Simulation summary

compound; symmetry; system; measured; theory; remark; highest optical phonon frequency at Γ [cm-1]
TiV2MoO6; R3, #146; biaxial ε∥ = +1.2%, (11-20) plane; -; PBEsol; without LO-TO splitting; 624
V3Cr2W7; Immm, #71; biaxial ε∥ = +2.4%, (100) plane; -; PBEsol; without LO-TO splitting; 303
Cs2AgRhCl6; P-3m1, #164; -; -; PBEsol; without LO-TO splitting; 314
SrNiZnAl2; I4mm; -; -; r2SCAN; without LO-TO splitting; 289
ScNi5; F-43m, #216; biaxial ε∥ = +1.6%, (111) plane; -; HSE06; without LO-TO splitting; 386
carbon dioxide; P42/mnm, #136; at p = 4 GPa; CO2 (alpha-CO2 (cubic), Pa-3): highest zone-centre phonon = 2344 cm⁻¹ (film, 65 K, infrared transmission spectroscopy); PBEsol+D3; without LO-TO splitting; 2369
PdAuAgGa; I-4m2; -; -; PET-OMat-S (machine-learned potential); without LO-TO splitting; 167
NiSi2; Fm-3m; +2% biaxial strain in the (001) plane, other dimensions held; -; r2SCAN; without LO-TO splitting; 323
RbNaLi2Te2; P4mm, #99; -; -; PBEsol; without LO-TO splitting; 349
HgZn7S7Se; P3m1, #156; -; -; PBEsol; without LO-TO splitting; 336
TiMo3S4Te4; P3m1, #156; uniaxial ε_[11-20] = +1%, ε⊥ = 0; -; rVV10; without LO-TO splitting; 397
TaRh2Zn; I4/mmm, #139; -; -; HSE06; without LO-TO splitting; 222
In4Ga3P3As4; R3m, #160; uniaxial strain ∥ [0001]: -3%; -; PET-OMat-S (machine-learned potential); without LO-TO splitting; 351
Al5Sb3Se3; Pmm2, #25; -; -; PBEsol; without LO-TO splitting; 403
Sr2PdPtGe6; Amm2; -; -; MACE-MPA-0 (machine-learned potential); without LO-TO splitting; 208
BaCa3Te4; Cmmm, #65; -; -; SevenNet-l3i5+D3(BJ) (machine-learned potential); without LO-TO splitting; 195
δ-Pd2Al3; P-3m1, #164; -; -; SG4; without LO-TO splitting; 342
In2PbGeTe2; Cm, #8; biaxial ε∥ = +3%, (001) plane; -; rVV10; without LO-TO splitting; 197
Ba2Tl2O5; Ima2, #46; biaxial ε∥ = +2.4%, (001) plane; -; r2SCAN; without LO-TO splitting; 562
Mg2Pb3S3Se2; R-3m, #166; biaxial ε∥ = +2%, (10-10) plane; -; r2SCAN; without LO-TO splitting; 301
wurtzite gallium monoarsenide; -; shear strain of +2.25% between the [0001] and [11-20] directions; GaAs (P63mc): highest zone-centre phonon = 267 cm⁻¹ (nanostructure, Raman scattering at room temperature); HISS; without LO-TO splitting; 279
In2O3; P63/mmc; at 2 GPa; In2O3 (cubic bixbyite, Ia-3) at ambient pressure: highest zone-centre phonon = 636.2 cm⁻¹ (single crystal, 10 K, Raman spectroscopy); PBEsol; without LO-TO splitting; 611
indium monochloride; P63/mmc, #194; -; -; PET-OMat-S (machine-learned potential); without LO-TO splitting; 81
LiCd2GaO4; I-42m; on the lattice of LiZn2GaO4; -; HSE06; without LO-TO splitting; 726